How well do first-principles methods describe Sr5Nb4O15 (P-3c1)?

### Band gap
| source | value | notes |
|---|---|---|
| HSE06+D3 | 4.52 eV | calculated |
| PBE0 | 5.23 eV | calculated |
| LDA | 3.01 eV | calculated |
| r2SCAN | 3.42 eV | calculated |
| r2SCANh | 4.26 eV | calculated |
| PBEsol | 2.98 eV | calculated |
| GW (G0W0 from r2SCAN) | 4.77 eV | calculated |
| revPBE+D3 | 3.02 eV | calculated |
| r2SCAN0 | 5.58 eV | calculated |
| HSE06 | 4.40 eV | calculated |
| RPBE | 2.94 eV | calculated |
| PBE | 2.96 eV | calculated |
| G0W0 with spin-orbit coupling | 4.75 eV | calculated |
| revPBE | 2.94 eV | calculated |
| experiment | 4.04 eV | optical gap, at an unstated temperature, from the onset of diffuse reflectance, on a powder |

### Lattice constant c
| source | value | notes |
|---|---|---|
| HSEsol | 22.73 Å | calculated |
| PBE | 23.2 Å | calculated |
| B3LYP | 23.27 Å | calculated |
| r2SCANh | 22.92 Å | calculated |
| r2SCAN0 | 22.85 Å | calculated |
| PBE0 | 22.98 Å | calculated |
| r2SCAN | 22.95 Å | calculated |
| PBE+D3 | 22.94 Å | calculated |
| revPBE | 23.45 Å | calculated |
| LDA | 22.52 Å | calculated |
| r2SCAN+rVV10 | 22.82 Å | calculated |
| r2SCAN+D4 | 22.88 Å | calculated |
| HSE06 | 22.99 Å | calculated |
| PBEsol | 22.82 Å | calculated |
| experiment | 22.968 Å | 293 K, diffraction |

### Static dielectric constant
| source | value | notes |
|---|---|---|
| r2SCAN+D3 | 55 | calculated |
| PBE0 | 80.7 | calculated |
| revPBE+D3 | 72.4 | calculated |
| HSEsol | 53.9 | calculated |
| LDA | 48 | calculated |
| PBEsol | 61.9 | calculated |
| r2SCANh | 62.4 | calculated |
| PBE+D3 | 71.2 | calculated |
| HSE06 | 80.2 | calculated |
| r2SCAN0 | 56.6 | calculated |
| r2SCAN+rVV10 | 52.8 | calculated |
| r2SCAN | 64.5 | calculated |
| r2SCAN+D4 | 59.8 | calculated |
| HSE06+D3 | 48.8 | calculated |
| experiment | 40 | polycrystal, 93% dense, microwave resonator |
| experiment | 45.2 | powder, microwave dielectric resonator |